DFT results

Q: What does DFT-PBE give for Al2InAsSb2 [Cm]?
A: The calculated electronic band gap is 0.38 eV.

Q: What does DFT-PBE give for the (100) surface of NaMnP [P4/nmm] (7.4 Å film)?
A: The E_vac − EF is 3.31 eV.

Q: What does DFT (r2SCAN) give for In2ZnTe3Se [Cm]?
A: The enthalpy of formation is -0.56 eV/atom.

Q: What does DFT (r2SCAN) give for an oxygen-on-nitrogen substitution (site 2 of 4) in HfZr5N6 (hafnium zirconium nitride) [P2/m] (1 in 12)?
A: The substitution energy E_sub is -1.30 eV.

Q: What does DFT-PBEsol give for Al5InAs6 (aluminum indium arsenide) [Cm]?
A: The shortest interatomic distance is 2.445 Å.

Task: estimate the DFT-PBE result for Ag5Zn8 [I-43m] (remark: doubtful: the k-mesh, or the interpolation on it, may be too coarse).
Answer: D(E) averaged from about 0.4 eV below to about 0.4 eV above EF 0.197 states/eV per atom

Q: What does GFN1-xTB (tight binding) give for In3P2As [Pm]?
A: The volume is 27.0 Å^3/atom.

Task: estimate the PET-OMat-S (machine-learned potential) result for NbTa3AsP3 [Cm].
Answer: transverse wave speed cT in a polycrystalline solid 3.242 km s⁻¹ and Debye temperature (elastic) 422.8 K

Measurements on bulk MgTe (F-43m) find a band gap of 3.5 eV (quoted in the Experimental column of Table 1).
Task: estimate the PBE0@PBE result for the (110) face of rock-salt magnesium telluride (8.4 Å film).
Answer: calculated Eg^dir 2.270 eV

Q: What does rev-vdW-DF2 give for a nanosheet of HfSnS4 (hafnium tin sulfide) [C2/m] (1 layer)?
A: The mean distance to the closest neighbouring atom is 2.555 Å, the thickness t measured between outermost atomic centres is 2.943 Å, the cell length a is 3.638 Å and the lattice parameter b is 6.381 Å.

Task: estimate the DFT-PBE result for a neutral vacancy on the tellurium sublattice (next to 3 Bi) in a sheet of GeBiSbTe4 (28-atom cell) (remark: doubtful).
Answer: ionisation energy 4.77 eV

Task: estimate the DFT-PBEsol result for ordered Ta0.6Nb0.4C [Immm].
Answer: cell length a 3.146 Å, lattice parameter b 4.446 Å, c 15.70 Å, ρ 11.93 g/cc, mean distance to the closest neighbouring atom 2.219 Å and mean interatomic distance between carbon and its 6 nearest neighbouring atoms 2.223 Å

Q: What does DFT-PBE give for the (110) face of Ti-Mo-Al compound Ti2MoAl [Fm-3m] (8.9 Å film)?
A: The E_vac − EF is 4.39 eV.

Q: What does EAM (force field) give for the Co-Pt-Ni compound CoPt2Ni [Pmmm]?
A: The bulk modulus B is 224 GPa.

Q: What does DFT-PBE give for a neutral In-on-Ga antisite (site 2 of 2) in InGa4P5 [Imm2] (30-atom cell, from the pure elements)?
A: The formation energy E_f is 0.50 eV.

Task: estimate the rigid-ion Morse (force field) result for the (010) face of α-PbO2-type germanium(IV) oxide (8.1 Å film) (remark: doubtful).
Answer: surface energy per unit area 1.57 J/m^2